Simulation summary

EuIr2Si2 (I4/mmm) / r2SCAN+rVV10 / speed of sound for longitudinal waves: 5.06 km/s / speed of sound (shear): 3.07 km/s / T_Debye: 391 K [measured: Debye temperature 270 K (single crystal, calorimetric, low-temperature specific heat)]
orthorhombic Sb2Se3, geometry: r2SCAN-rVV10 / HSE06 with spin-orbit coupling / theoretical electronic band gap: 1.31 eV [measured: band gap 1.2 eV (orthorhombic)]